Calculated properties

| crystal | space group | case | method | remark | ΔEf [eV per atom] | measured |
|---|---|---|---|---|---|---|
| CdTlAu2Sc4 | P4/mmm | 1/1 superlattice | r2SCAN+SOC | - | -0.64 | - |
| Ba2CuO3 | Immm | - | r2SCAN+rVV10 | doubtful: it includes the strain energy of another functional's geometry | -2.24 | - |
| MgGaZn2 | C2/m | - | r2SCAN | - | 0.00 | - |
| Y2SeSF2 | P2/c | 2 + 2 superlattice | HSE06 | - | -3.13 | - |
| Ga2AlAuLa | Imm2 | - | SCAN+rVV10 | doubtful: it includes the strain energy of another functional's geometry | -0.88 | - |
| ZnAuAgGeTe4 | P2 | 2/2 superlattice | r2SCAN | - | -0.19 | - |
| PdB | Pnma | - | HSE06 | - | -0.07 | - |
| ThSi2-type uranium disilicide | - | - | PBEsol | - | -0.31 | formation enthalpy -131 kJ/mol, or -0.451 eV/atom (direct-reaction calorimetry) |
| SnIrS | P21/c | - | PBEsol | - | -0.52 | - |
| Ag2In | Cmcm | - | PBEsol | - | -0.06 | - |
| Mg2Ag2AsP | P4/nmm | 4 + 4 superlattice | PET-OMAD-S (machine-learned potential) | - | -0.31 | - |
| orthorhombic NiGe | Pnma | - | LAK | - | -0.15 | - |
| AuNi2Y2 | Cmmm | - | r2SCAN | - | -0.62 | - |
| NaAgCdSeS | P3m1 | 1 + 1 superlattice | AM05 | - | -0.59 | - |
| GaTi2Sc2Ge | P4mm | 1/1 superlattice | LDA | doubtful: it includes the strain energy of another functional's geometry | -0.61 | - |
| Pd2S | P63/mmc | - | LDA | - | -0.25 | - |
| Cu2Ni2Sr2SiGe | P3m1 | 2/2 superlattice | r2SCAN | - | -0.39 | - |
| ZnHg2SSe2 | Cmc21 | - | PBEsol+D3 | doubtful: it includes the strain energy of another functional's geometry | -0.33 | - |
| Nb6TeS | P-3 | 3/3 superlattice | r2SCAN | - | -0.21 | - |
| CoSrBaGe | Pm | 2/2 superlattice | vdW-DF2 | doubtful: it includes the strain energy of another functional's geometry | -0.23 | - |
| Cu6PtNiIrCo | P1 | 2/2 superlattice | PBEsol | - | 0.01 | - |
| SrBaO8 | P2/m | 1/1 superlattice | LDA | doubtful: it includes the strain energy of another functional's geometry | -1.37 | - |
| TiY3O | Pm-3m | - | LDA | doubtful: it includes the strain energy of another functional's geometry | -1.21 | - |
| RuAlTi | Pmmm | 1/1 superlattice | MACE-MPA-0 (machine-learned potential) | - | -0.55 | - |
| CuBa2LiO4 | P4/mmm | - | PBEsol | - | -1.93 | - |
| ferroelectric lithium tantalate | - | - | HSE06 | - | -2.80 | formation enthalpy -1416 kJ/mol (rhombohedral, powder, 298 K, oxide melt solution calorimetry with thermochemical cycle) |
| HfRuSi | P-6m2 | - | r2SCAN | - | -0.72 | - |
| InCdAgS3 | Cm | - | LDA | doubtful: it includes the strain energy of another functional's geometry | -0.54 | - |
| AlGa2Ni2 | P-3m1 | - | HSE06 | - | -0.56 | - |
| copper germanium selenide (Cu2GeSe3) | Cc | - | LDA | doubtful: it includes the strain energy of another functional's geometry | -0.10 | formation enthalpy -173.9 kJ/mol (powder, 298 K, EMF with a solid Cu+ electrolyte) |
| aluminum diboride (AlB2) | P6/mmm | - | AM05 | - | -0.07 | formation enthalpy -66.94 kJ/mol (298 K) |
| V4Mo | I4/m | - | MACE-MPA-0 (machine-learned potential) | - | -0.06 | - |